{"compound": "HfNbSnS₆", "space_group": "R3", "method": "r2SCAN+SOC", "density of states within about 0.2 eV of the Fermi level [states/eV per atom]": 0.241}
{"compound": "TiCuB", "space_group": "P-3m1", "system": "+3% biaxial strain in the (0001) plane", "method": "MS-PBEl", "remark": "doubtful: the average over energy may be far from the value at the Fermi level itself, and can even change the other way", "density of states within about 0.2 eV of the Fermi level [states/eV per atom]": 0.413}
{"compound": "WAu₃", "space_group": "Pmmn", "method": "PBEsol", "energy of formation [eV per atom]": 0.45}
{"compound": "C₁₂Cl₈AuN₅O₃", "space_group": "C2", "method": "CAM-B3LYP", "computed band gap [eV]": 5.52}
{"compound": "TiRuBr6", "space_group": "P-31m", "system": "+1% biaxial strain in the (0001) plane, other dimensions held", "method": "HSE06", "computed smallest direct gap [eV]": 1.581}
{"compound": "W₆NiGa", "space_group": "Pm3̄", "method": "PBEsol", "energy of formation [eV per atom]": 0.08}
{"compound": "Ta₈Hg", "space_group": "I4/mmm", "system": "ε_[110] = +1.6%, uniaxial", "method": "r2SCAN", "density of states within about 0.2 eV of the Fermi level [states/eV per atom]": 0.773, "energy relative to the unstrained cell [meV/atom]": 2.977, "uniaxial stress, positive in tension [GPa]": 3.179}
{"compound": "Nb3Si2", "space_group": "P4/mbm", "system": "+0.8% biaxial strain in the (100) plane", "method": "r2SCAN", "volume [Å³ per atom]": 16.0}
{"compound": "HgS", "space_group": "P3m1", "method": "HSE06", "mean electron mass [electron masses]": 0.04, "lab value": "HgS (β, F-43m): electron mass = 0.028 m_e"}
{"compound": "WMo₂TiSe₈", "space_group": "P3m1", "method": "SevenNet-0 (machine-learned potential)", "remark": "doubtful: it includes the strain energy of another functional's geometry", "energy of formation [eV per atom]": -0.78}
{"compound": "Na₂YScTe₄", "space_group": "P2/m", "method": "MACE-MPA-0 (machine-learned potential)", "shear modulus (Hill average) [GPa]": 18.97, "Young's modulus (Hill average) [GPa]": 46.63, "Poisson's ratio (Hill average)": 0.229, "longitudinal speed of sound in a polycrystal [km/s]": 3.411, "transverse speed of sound in a polycrystal [km/s]": 2.021, "elastic Debye temperature [K]": 212.5}
{"compound": "SiF₄ (silicon(IV) fluoride)", "space_group": "I4̄3m", "method": "LDA", "volume [Å³ per atom]": 13.1, "lab value": "volume = 15.83 Å³/atom (diffraction)"}
{"compound": "Cu3Au-type ZrIr₃", "method": "PBEsol", "energy of formation [eV per atom]": -0.75}
{"compound": "W₂TiSiC₄", "space_group": "P3m1", "method": "r2SCAN", "volume [Å³ per atom]": 12.2}
{"compound": "rhombohedral lithium metaniobate", "space_group": "R3c", "system": "strained +4.5% in shear between [0001] and [112̄0]", "method": "PBEsol+DMFT", "largest lasting moment of a d shell in the paramagnet [μB]": 0.000, "largest instantaneous moment of a d shell [μB]": 1.362}
{"compound": "InAlPSb", "space_group": "P21/m", "method": "PBEsol", "remark": "without LO-TO splitting", "top optical phonon [cm⁻¹]": 372}